Calculated properties

| formula | space group | theory | atomic volume [Å³/atom] | experiment |
|---|---|---|---|---|
| half-Heusler NiSbTi | - | DFT-LDA | 16.4 | volume 16.92 Å³/atom (diffraction) |
| TiMn2 | P63/mmc | r²SCANh | 15.6 | volume 13.27 Å³/atom (diffraction) |
| Ag7AsS6 | P213 | PBE0 | 21.2 | volume 20.52 Å³/atom (diffraction) |
| Au₃Tm | Pmmn | optB88-vdW | 19.6 | volume 18.83 Å³/atom (diffraction) |
| CuHgO₆Se₂ | P2₁/c | rVV10 | 15.1 | volume 14.51 Å³/atom (293 K, diffraction) |
| scheelite-type strontium molybdate(VI) | I4₁/a | PBE0 | 14.7 | volume 14.71 Å³/atom (diffraction) |
| NbN | Fm-3m | PET-MAD (a learned potential that was trained on r²SCAN), at its own relaxed structure and not DFT's | 10.8 | volume 10.50 Å³/atom (diffraction) |
| B₁₅Na | Imma | r2SCAN meta-GGA | 7.9 | volume 7.92 Å³/atom (diffraction) |